Calculated properties

## Bi5SbSeTe5 (space group P3m1)
PBE+D3(BJ) results
lattice parameter along the a axis: 4.362 Å
unit-cell parameter c: 23.47 Å

## MoS₂, neutral S antisite on the Mo site in a sheet, biaxial strain ε∥ = -2.4%, cell size 36 atoms
DFT (PBE) results
ionization energy: 5.42 eV

## In₂GaP₃(100) slab (space group I4̄m2), 8.1 Å thick
DFT (PBEsol) results
average distance from each atom to its closest neighbor: 2.436 Å
slab thickness d between the centres of the outermost atoms: 6.630 Å
separation of the closest pair of atoms: 2.331 Å

## In₂AlGaO₆ (space group Pm)
DFT-LDA results
remark: doubtful: it includes the strain energy of another functional's geometry
energy of mixing ΔE_mix (reference states: InAlO₃ and InGaO₃, both in space group R3m): -1.682 meV per atom

## Co₃Ag₃Cu₃InPd₂ (space group P3m1)
MACE-MPA-0 (machine-learned potential) results
c44: 24.53 GPa
maximum zone-centre phonon frequency ω_max of the modelled cell: 268.6 1/cm
energy of mixing ΔE_mix (reference states: CoAgCuIn and CoAgCuPd, both in space group P3m1): -54.35 meV per atom
Poisson's ratio νH in the Hill approximation: 0.354
longitudinal acoustic velocity (polycrystalline average): 3.998 km/s
vt (polycrystal): 1.901 km/s

## Sr2MgB2O6 (space group C2/m), Ge substituting for B, 25% Ge
HSE06@PBE results
calculated largest gap near EF: 2.326 eV
calculated E_gap (HOMO-LUMO): 1.424 eV
total magnetic moment per cell: 1 μB
highest spin magnetic moment among all atomic sites: 0.173 μB
experimental value: undoped Sr2MgB2O6 (C2/m): optical gap 7.21 eV (single crystal, UV cut-off edge in transmission)

## MnP-type ZrTe(010) slab, 7.6 Å thick
PET-OMat-S (machine-learned potential) results
surface energy: 0.85 J m⁻²

## CuMnSe₂(112̄0) slab (space group R3̄m), 7.4 Å thick
DFT (PBE) results
total magnetic moment per atom: 1.00 μ_B/atom

## Al₂NP (space group P3m1), Hg-for-Al substitution (3-fold site), -0.5% biaxial strain in the (0001) plane (indexed on the ordered cell), 1 in 18
DFT (PBE) results
remark: doubtful: it includes the strain energy of another functional's geometry
energy of substitution: 1.94 eV

## Mo₃WSi₈(010) slab (space group Immm), 3.9 Å thick
CHGNet 0.3.0 (machine-learned potential) results
surface energy: 0.88 J m⁻²

## BiSbSeTe2 (space group R3m)
PBE+D3 results
c33: 51.89 GPa
c44: 35.01 GPa

## Hf₂Au(001) slab (space group I4/mmm), 17.3 Å thick
DFT (PBEsol) results
surface energy: 2.91 J m⁻²